- rhombohedral Ga5As3Sb2 [#160]: PBEsol atomic volume 25.0 A^3/atom
- rhombohedral aluminium carbide: LDA atomic volume 11.1 A^3/atom [experiment: volume = 11.42 Å³/atom (diffraction)]
- tetragonal silicon carbide [#115]: PET-OMAD-S (machine-learned potential) atomic volume 10.6 A^3/atom [experiment: SiC (R3m): volume = 10.35 Å³/atom (diffraction)]
- trigonal Hf3Zr2S6Se4 [#156], at p = 2 GPa: r²SCAN+D3(BJ) atomic volume 22.4 A^3/atom
- PbSnSeS [Pmm2]: PET-OMat-S (machine-learned potential) atomic volume 27.8 A^3/atom
- tetragonal Al5As4Sb [#119], -0.5% uniaxial deformation along [001]: PBEsol atomic volume 24.1 A^3/atom
- orthorhombic RhSbO4 [#65]: HSE06 atomic volume 11.0 A^3/atom
- orthorhombic Mg3CdO4 [#25]: r²SCAN atomic volume 12.2 A^3/atom
- BaMgAl3 [F222]: PET-OMat-S (machine-learned potential) atomic volume 25.3 A^3/atom
- double perovskite Ba2MgMoO6: HSE06 atomic volume 13.2 A^3/atom
- 2H-tungsten telluride, +1.6% uniaxial deformation along [0001]: r²SCAN+rVV10 atomic volume 26.1 A^3/atom
- cubic Zn4SSe3 [#215], at p = 6 GPa: PET-MAD-S 1.6+D3(BJ) (machine-learned potential) atomic volume 20.0 A^3/atom
- rhombohedral Sn3GeO8 [#148]: HSE06 atomic volume 10.3 A^3/atom
- orthorhombic WRh3Al4 [#47]: SevenNet-l3i5 (machine-learned potential) atomic volume 14.0 A^3/atom
- rhombohedral sodium lutetium sulfide [#166], (0001) biaxial strain, ε = -1.5%: PET-MAD-S 1.6 (machine-learned potential) atomic volume 21.1 A^3/atom [experiment: unstrained NaLuS2 (R-3m): volume = 21.69 Å³/atom (300 K, diffraction)]
- orthorhombic Ti3Pb [#63]: r²SCAN atomic volume 18.4 A^3/atom
- trigonal KGeO6I [#149], -1.2% uniaxial deformation along [1-100]: HSE06 atomic volume 14.7 A^3/atom
- tetragonal Sn3Ge2C [#119]: PET-OMAD-S (machine-learned potential) atomic volume 23.8 A^3/atom
- rhombohedral LaAgSeTe [#166]: HSE06 atomic volume 29.7 A^3/atom
- monoclinic Y2TeSeF2 [#12], (010) biaxial strain, ε = +1%: r²SCAN atomic volume 23.1 A^3/atom
- tetragonal LaAgOSe [#129], +1% uniaxial deformation along [001]: r²SCAN+D3(BJ)-ATM atomic volume 19.9 A^3/atom
- Cu3AsSe4 [I-42m]: LDA atomic volume 20.7 A^3/atom
- monoclinic BaAg2GeS2Te2 [#5]: PBEsol+D3 atomic volume 25.1 A^3/atom
- tetragonal SnZn4Se5 [#82]: r²SCAN+SOC atomic volume 25.2 A^3/atom